Q: What does DFT (PBEsol) give for Hf3Nb2N5 in No. 12?
A: The volume per atom is 11.0 A^3/atom.

Q: What does PET-OMat-S (machine-learned potential) give for PtPd3Fe4 in I4/mmm?
A: The C44 is 163.8 GPa, the polycrystalline Poisson's ratio ν (Hill average) is 0.058, the aggregate compressional wave velocity VP is 4.688 km/s, the vt (polycrystal) is 3.211 km/s and the ΘD (elastic) is 442.7 K.

Q: What does hybrid DFT (HSE06) give for Bi2S3O10 in No. 15?
A: The calculated E_gap is 4.96 eV.

Task: estimate the optB88-vdW result for K2TeCl4Br2 in No. 139 (remark: without LO-TO splitting).
Answer: highest optical phonon frequency at Γ 269 cm-1

Q: What does PET-OMAD-S (machine-learned potential) give for In2SnTe in No. 31 (remark: without LO-TO splitting)?
A: The highest optical phonon frequency at Γ is 186 cm-1.

Q: What does r2SCAN+D3(BJ) give for Zr6AlGaP in No. 174?
A: The near-Fermi-level density of states (DOS, window half-width ≈ 0.2 eV) is 0.827 states/eV per atom.

Q: What does HSE06+D3 give for thiourea in No. 26 (at p = 2 GPa)?
A: The a-axis length is 8.195 Å, the cell length b is 5.294 Å, the cell length c is 6.989 Å, the crystallographic density Dx is 1.667 g cm⁻³, the average nearest-neighbor distance is 1.137 Å and the minimum distance from N to its nearest neighbors is 1.011 Å.
In experiments on CH4N2S (Pmc21), a = 8.519 Å (123 K, diffraction, on the paper's own axes).

Q: What does TM give for NbNi in No. 51 (+1.2% [001] uniaxial strain)?
A: The near-Fermi-level density of states (DOS, window half-width ≈ 0.2 eV) is 1.091 states/eV per atom and the average electron speed at the Fermi level is 2.934 10⁵ m/s.

Q: What does DFT (PBEsol) give for In2AgSb in No. 38 (at the lattice parameters of In2AuSb)?
A: The average electron speed at the Fermi level is 8.490 10⁵ m/s.

Q: What does DFT (PBEsol) give for Al5BNP3As2 in No. 6 (remark: without LO-TO splitting)?
A: The highest optical phonon frequency at Γ is 838 cm-1.

Task: estimate the hybrid DFT (HSE06) result for LaIr2Ga2 in No. 129.
Answer: E_f -0.86 eV/atom

Task: estimate the Stillinger-Weber (force field) result for Zn6Te5S in I222 (remark: doubtful: it relaxed to a cell whose proportions differ from the given one's by over 8%; without LO-TO splitting).
Answer: highest optical phonon frequency at Γ 383 cm-1

Q: What does HSE06+D3 give for C4H20Cl6Ir2O6 in No. 2?
A: The volume per atom is 11.1 A^3/atom.

Task: estimate the DFT-LDA result for CaH2S2 in No. 164.
Answer: shear modulus (VRH average) 10.91 GPa, isotropic Young's modulus in the Voigt–Reuss–Hill (VRH) scheme 28.72 GPa, C11 45.47 GPa, C12 27.83 GPa and C13 14.25 GPa

Task: estimate the DFT (r2SCAN) result for La4Pd3Rh in No. 8 (ordered variant in Cc).
Answer: volume per atom 25.1 A^3/atom

Task: estimate the DFT-LDA result for Ni3CuAl2 in No. 156 ((11-20) biaxial strain, ε = +1.2%).
Answer: volume per atom 11.5 A^3/atom

Task: estimate the PET-OMat-S (machine-learned potential) result for CaLaPd2Si4 in No. 38.
Answer: E_f -0.75 eV/atom

Task: estimate the DFT (PBEsol) result for Cd3MnTe4 in No. 160 (FM).
Answer: volume per atom 33.2 A^3/atom

Q: What does LC-ωPBE give for LaPtSbO6 in P-31c?
A: The calculated E_gap is 9.96 eV.

Task: estimate the DFT (r2SCAN) result for RuZr5N5 in No. 12.
Answer: crystallographic density Dx 7.388 g cm⁻³, average nearest-neighbor distance 2.213 Å, a-axis length 10.06 Å, cell length b 4.618 Å, cell length c 6.418 Å and angle β between the conventional lattice vectors a and c 109.0 °

Q: What does DFT-LDA give for MnPd8 in No. 139?
A: The magnetic moment is 0.56 μB/atom.

Q: What does DFT (r2SCAN) give for PbCa2CuSi2O8 in No. 164?
A: The volume per atom is 12.1 A^3/atom.

Q: What does DFT (PBEsol) give for Y2CuPtGa4Al8 in I4/mmm?
A: The E_f is -0.50 eV/atom.

Q: What does PBEsol+DMFT give for CoPdFe in No. 44?
A: The largest lasting magnetic moment of any d shell in the paramagnetic regime is 2.438 μ_B and the largest instantaneous d-electron local moment is 2.711 μ_B.